monoclinic Co4Rh4W (Cm), -1% equibiaxial strain in (100); HSE12; calculated band gap 0.00 eV
rhombohedral As3B5PSb (R3m), +3% equibiaxial strain in (10-10); GFN1-xTB (tight binding); calculated band gap 0.55 eV
rhombohedral Cl6CoSn (R-3); r²SCAN; C44 28.09 GPa; maximum site-projected spin moment 2.619 Bohr magnetons; Poisson's ratio (Voigt–Reuss–Hill average) 0.222; vL (polycrystal) 4.226 km/s; shear sound speed (polycrystalline) 2.525 km/s; Debye temperature ΘD from the average sound velocity 293.5 K
C10H14O4Pt (P-1), -2.4% biaxial strain in the (001) plane; HSE06+D3; CBM effective mass 2.15 m₀
orthorhombic FNb2O7Sb (Cmmm), +1.5% equibiaxial strain in (001); mBJ; CBM effective mass 0.36 m₀
cubic H6Rb3Rh (Fm-3m), under 1.5 GPa pressure; r²SCAN; CBM effective mass 0.56 m₀
monoclinic CoNi5 (P2/m), +0.5% equibiaxial strain in (100); SevenNet-l3i5 (machine-learned potential); volume 10.8 Å^3/atom
tetragonal Ac2CdO4 (I4/mmm); N12; hole effective mass (harmonic mean over directions) 0.626 m₀
In2Hf2O7 (C2/m); GW (G0W0 from HSE06); calculated min. direct gap 4.779 eV
tetragonal Cd4SSe2Te (P4/mmm); MACE-MPA-0 (machine-learned potential) (remark: without LO-TO splitting); highest phonon wavenumber at q = 0 (without LO–TO splitting) 232 cm⁻¹
CH4N2S (Pmc21), at 2 GPa; r2SCAN+D3(BJ)-ATM; volume 9.4 Å^3/atom
rhombohedral Al7As4Sb3 (R3), +1.6% uniaxial deformation along [0001]; mTASK; hole effective mass (harmonic mean over directions) 0.294 m₀
B1 beryllium oxide; PBE0; volume 5.9 Å^3/atom; vs expt.: BeO (P63mc): volume = 6.90 Å³/atom (diffraction)
Ti3Ru4Sb (R-3m), on the lattice of Sc3Ru4Sb; BEEF-vdW; electronic density of states near the Fermi level (within about 0.2 eV) 1.106 states/eV per atom
hexagonal CoFePt (P6_3/mmc), under 4.5 GPa pressure; LDA; electronic density of states near the Fermi level (within about 0.2 eV) 0.588 states/eV per atom; DOS spin polarization near EF -45.10 %; maximum site-projected spin moment 2.642 Bohr magnetons
tetragonal AlNi9Sn2 (I4/mmm), I4/mmm ordering, 67% unlike pairs; PET-OMat-S (machine-learned potential); volume 12.4 Å^3/atom
tetragonal NiOs2W (P4/mmm); PBEsol+SOC; electronic density of states near the Fermi level (within about 0.2 eV) 0.482 states/eV per atom
Sc2TiC2 (C2/m); GGA-PBEsol; electronic density of states near the Fermi level (within about 0.2 eV) 0.454 states/eV per atom
Cd5ZnS5Se (Cm); LDA; calculated band gap 0.77 eV
rhombohedral AgAl2Cu3Pt2 (R3m); r²SCAN; volume 13.7 Å^3/atom
TaNi2B4 (Immm); r2SCAN+rVV10; electronic density of states near the Fermi level (within about 0.2 eV) 0.367 states/eV per atom
trigonal LiNaS2Zn (P3m1), +1.5% equibiaxial strain in (0001); HSE12; CBM effective mass 0.23 m₀
orthorhombic tridymite (silica) (C222_1), +2% uniaxial deformation along [100]; HSE06+BSE; ground-state direct-exciton binding energy 1.375 eV; n_BSE(589 nm) 1.540; vs expt.: unstrained SiO2 (phase not stated): refractive index = 1.55 (mean index); unstrained SiO2 (α-quartz, P3121): exciton binding energy = 0.6 eV (single crystal, approximate, absorption edge minus first exciton peak)
Ti (R-3m), +1.6% uniaxial strain along [1-100]; PET-OMAD-S (machine-learned potential); volume 16.7 Å^3/atom; vs expt.: unstrained Ti (P63/mmc): volume = 17.66 Å³/atom (diffraction)
rhombohedral HgS2Ti (R-3m); GGA-PBEsol; volume 20.1 Å^3/atom
orthorhombic Ga3Pt5 (Pbam), -1% uniaxial deformation along [001]; HSE; electronic density of states near the Fermi level (within about 0.4 eV) 0.227 states/eV per atom; ΔE vs. the undeformed cell 0.656 meV/atom; uniaxial stress (tension positive) -1.464 GPa
hexagonal FeB (iron monoboride) (P-6m2); SCAN; electronic density of states near the Fermi level (within about 0.2 eV) 0.394 states/eV per atom; Fermi-surface average of vF 4.009 10⁵ m/s
monoclinic Au3CoCu (C2/c); GGA-PBEsol (remark: not the ground state); electronic density of states near the Fermi level (within about 0.2 eV) 1.082 states/eV per atom; DOS spin polarization near EF -72.75 %; maximum site-projected spin moment 1.681 Bohr magnetons
RhAg7 (Fm-3m); GGA-PBEsol; compression modulus 134 GPa
scheelite-type ScVO4 (I41/a); DD-RSH-CAM; calculated band gap 4.88 eV; vs expt.: ScVO4 (I41/amd): optical gap = 3.49 eV (77 K, lowest band of the luminescence excitation spectrum)
tetragonal AlIn2Sb3 (I4/mmm); HSE; electronic density of states near the Fermi level (within about 0.2 eV) 0.534 states/eV per atom
cubic Fe (iron) (Fm-3m); GGA-PBEsol; density ρ 9.368 g/cc; mean nearest-neighbour (NN) spacing 2.410 Å; cell parameter a 3.408 Å; ⟨dNN⟩ (Fe site, 12-fold coordination) 2.410 Å; vs expt.: a = 3.591 Å (γ, fcc, 295 K); Fe (Im-3m): density = 7870 kg/m³ (at STP)